{"formula": "Ga2AlAsSb2", "sg": "P3m1", "case": "+2.25% uniaxial strain along [0001]", "xc": "HSE06", "lowest q = 0 optical phonon frequency ν_opt (minus sign if imaginary) [cm^-1]": 49.33}
{"formula": "HgTe", "sg": "P4_2/mnm, no. 136", "xc": "PBEsol+D3(BJ)", "cell volume per atom [Å³/atom]": 36.3, "experimental value": "HgTe (F-43m): volume = 33.85 Å³/atom (diffraction)"}
{"formula": "ordered Mg0.5Zn0.5S0.75Te0.25", "sg": "P3m1, no. 156", "xc": "LDA", "heat of formation [eV/atom]": -0.96}
{"formula": "Ca2SiO4", "sg": "P21/m", "xc": "rigid-ion Morse (force field)", "remark": "doubtful", "cell volume per atom [Å³/atom]": 13.2, "experimental value": "Ca2SiO4 (P21/c): volume = 12.38 Å³/atom (diffraction)"}
{"formula": "Al2O3", "sg": "Pnma", "xc": "r2SCAN", "remark": "without LO-TO splitting", "ω_max(Γ) [cm^-1]": 952, "experimental value": "Al2O3 (corundum, R-3c): highest zone-centre phonon = 751 cm⁻¹ (ceramic, Raman backscattering)"}
{"formula": "CGaNbTi", "sg": "P-6m2, no. 187", "xc": "MS2", "electronic DOS in a window of about ±0.2 eV centered on the Fermi energy [states/eV per atom]": 0.292}
{"formula": "Ba2O6SeZn", "sg": "Fm-3m, no. 225", "xc": "PBEsol", "cell volume per atom [Å³/atom]": 12.5}
{"formula": "Mg3TaNb2N6", "sg": "C2/m", "xc": "rev-vdW-DF2", "remark": "doubtful: it includes the strain energy of another functional's geometry", "heat of formation [eV/atom]": -1.21}
{"formula": "Ag3Na3Sb2", "sg": "R-3m, no. 166", "case": "+1% uniaxial strain along [0001]", "xc": "PBEsol", "remark": "without LO-TO splitting", "ω_max(Γ) [cm^-1]": 223}
{"formula": "BeZnSe2", "sg": "Pna21", "xc": "optB86b-vdW+U", "calculated band gap [eV]": 2.65}
{"formula": "GaKTe2", "sg": "I-42d, no. 122", "xc": "PBEsol", "calculated band gap [eV]": 1.33}
{"formula": "ordered Ge0.25Si0.75O2", "sg": "P2/m, no. 10", "xc": "LDA", "cell volume per atom [Å³/atom]": 8.1}